Simulation summary

Calculations on Bi2 Br9 Cs3 (P3̄m1) with MACE-MPA-0 (machine-learned potential) yield a formation energy per atom of -1.43 eV atom⁻¹.
Calculations on MgZn4CdO6 (C2) with SevenNet-0+D3(BJ) (machine-learned potential) yield a formation energy per atom of -1.60 eV atom⁻¹.
With revPBE, we obtain for ordered Sn₂.₅Ge₀.₅N₄ (Pm) (remark: doubtful: it includes the strain energy of another functional's geometry) a formation energy per atom of 0.45 eV atom⁻¹.
With DFT-PBE, we obtain for Cs4IrCuC4 (P-3m1) (remark: doubtful: it includes the strain energy of another functional's geometry) a formation energy per atom of 0.13 eV atom⁻¹.
Calculations on Hf1 Ni3 (P6₃/mmc) with RPBE (remark: doubtful: it includes the strain energy of another functional's geometry) yield a formation energy per atom of -0.49 eV atom⁻¹.
Calculations on Mo1 N2 Ti1 (P6̄m2) with DFT-PBEsol (remark: doubtful: it includes the strain energy of another functional's geometry) yield a formation energy per atom of -1.24 eV atom⁻¹.
With r2SCAN+D4, we obtain for NaCd2Ga (F-43m) a formation energy per atom of -0.01 eV atom⁻¹.
Calculations on Ag1 Cs1 F3 (I4/mcm) with DFT-PBEsol yield a formation energy per atom of -1.87 eV atom⁻¹.
As measured, TiSi2 (Fddd) has a formation enthalpy of -170.9 kJ/mol (powder, high-temperature calorimetry). With DFT-r2SCAN, we obtain for C49 TiSi₂ a formation energy per atom of -0.55 eV atom⁻¹.
With SCAN, we obtain for ordered SnSe₁.₂₅S₀.₇₅ (Cm) (remark: doubtful: it includes the strain energy of another functional's geometry) a formation energy per atom of -0.38 eV atom⁻¹.
With MACE-MPA-0 (machine-learned potential), we obtain for YInAl6O12 (P1) a formation energy per atom of -2.97 eV atom⁻¹.
With SCAN, we obtain for a two-dimensional crystal of As2 Se3 (C2/m) (1-layer slab) (remark: doubtful: it includes the strain energy of another functional's geometry) a formation energy per atom of -0.09 eV atom⁻¹.
Calculations on F6 K2 Mg1 Zn1 (Fm3̄m) with SevenNet-l3i5 (machine-learned potential) yield a formation energy per atom of -2.97 eV atom⁻¹.
With DFT (LDA), we obtain for HfZr2S6 (C2/m) (remark: doubtful: it includes the strain energy of another functional's geometry) a formation energy per atom of -1.68 eV atom⁻¹.
Calculations on a sheet of BN (P-6m2) (1 layer) with PET-OMat-S (machine-learned potential) (remark: doubtful: it includes the strain energy of another functional's geometry) yield a formation energy per atom of -1.33 eV atom⁻¹.
Calculations on Al1 In1 Mg5 (C2/m) with DFT (LDA) (remark: doubtful: it includes the strain energy of another functional's geometry) yield a formation energy per atom of -0.03 eV atom⁻¹.
With PBE+D3(BJ), we obtain for Mo1 S2 Te2 W1 (Pm) a formation energy per atom of -0.56 eV atom⁻¹.
Calculations on Li2TaNbO6 (C2) with DFT-r2SCAN yield a formation energy per atom of -2.85 eV atom⁻¹.
Calculations on Co2Cu (P-3m1) with DFT-PBE (remark: doubtful: it includes the strain energy of another functional's geometry) yield a formation energy per atom of 0.09 eV atom⁻¹.
With MS2, we obtain for CuPt-ordered In₀.₅Ga₀.₅Sb (remark: doubtful: it includes the strain energy of another functional's geometry) a formation energy per atom of -0.08 eV atom⁻¹.
With DFT-r2SCAN, we obtain for Ag3 Cu1 I4 (P4̄3m) (remark: doubtful: it includes the strain energy of another functional's geometry) a formation energy per atom of -0.37 eV atom⁻¹.
Calculations on Cr1 Mo3 N4 (P6̄m2) with SevenNet-l3i5 (machine-learned potential) yield a formation energy per atom of -0.41 eV atom⁻¹.
With r2SCAN+D4, we obtain for Al1 Ga2 In5 P3 Sb5 (Pm) (remark: doubtful: it includes the strain energy of another functional's geometry) a formation energy per atom of -0.23 eV atom⁻¹.
Calculations on a two-dimensional crystal of Ge1 Mg1 O4 Sn2 with SCAN yield a formation energy per atom of -1.56 eV atom⁻¹.
Calculations on In1 N1 P3 Y3 (P4/mmm) with DFT-PBEsol yield a formation energy per atom of -1.01 eV atom⁻¹.
With DFT-PBE, we obtain for Sc10InGaN12 (C2/m) a formation energy per atom of -1.54 eV atom⁻¹.
With AM05, we obtain for ordered TiGa₀.₂₅Al₀.₇₅ (Pmmm) (remark: doubtful: it includes the strain energy of another functional's geometry) a formation energy per atom of -0.44 eV atom⁻¹.
With PBE+D3(BJ), we obtain for Zn2SSe (P3m1) (remark: doubtful: it includes the strain energy of another functional's geometry) a formation energy per atom of -0.75 eV atom⁻¹.
With MACE-MPA-0 (machine-learned potential), we obtain for Au1 Ni1 (R3̄m) a formation energy per atom of 0.19 eV atom⁻¹.
With DFT-PBEsol, we obtain for InGaAl4N6 (Cm) a formation energy per atom of -1.07 eV atom⁻¹.
With DFT-PBE, we obtain for C1 Nb1 S1 Ta1 (Imm2) (remark: doubtful: it includes the strain energy of another functional's geometry) a formation energy per atom of -0.67 eV atom⁻¹.
Calculations on monoclinic YNbO₄ with DFT-PBEsol yield a formation energy per atom of -3.28 eV atom⁻¹.